B1 CaTe, under an applied pressure of 0.5 GPa / r2SCAN+D4 / mean atomic volume: 32 Å³/atom; vs measured: CaTe (Fm-3m) at ambient pressure: volume 31.93 Å³/atom (diffraction)
GeBi3GaTe7 (P3m1) / rVV10 / calculated density: 6.927 g/cm³ / mean nearest-neighbour distance: 3.061 Å / unit cell dimension a: 4.387 Å / c lattice constant: 23.91 Å / average distance from the Ga site to its 6 nearest neighbors: 3.027 Å
4H-SiC, -1.5% (0001) biaxial strain / HSE06@PBE / calculated electronic band gap: 3.1 eV; vs measured: unstrained SiC (4H, P63mc): band gap 3.25 eV (298 K)
B1 YSe / SCAN / mean atomic volume: 24 Å³/atom; vs measured: volume 23.19 Å³/atom (diffraction)
Hf6CN5 (C2/m), +1.6% uniaxial strain along [100] / PBE / mean atomic volume: 12 Å³/atom
ordered HgSe0.5S0.5 (P-4m2), -3.6% (100) biaxial strain / SevenNet-l3i5 (machine-learned potential) / ΔE vs. the undeformed cell: 15.18 meV/atom / average of the two in-plane principal stresses (tension taken as positive): -2.308 GPa
Ni4Cr3MgO12 (Im-3) / r2SCAN / largest local magnetic moment (spin contribution): 2.890 μB
AuInTe2 (R3m) / PET-OMat-S (machine-learned potential) / mean atomic volume: 35 Å³/atom
Ru3Ni3P4 (Pmm2) / revPBE / net spin moment: 0.0 μB per atom
ordered Si0.5Sn0.5 (P63mc) / r2SCAN+SOC / calculated electronic band gap: 0.4 eV
cubic SrF2, -1.6% (110) biaxial strain / MACE-MPA-0 (machine-learned potential) / ΔE vs. the undeformed cell: 3.278 meV/atom / average of the two in-plane principal stresses (tension taken as positive): -1.975 GPa
ZnSc2SiO6 (I4/m), at 4 GPa / rigid-ion Morse (force field) / mean atomic volume: 10 Å³/atom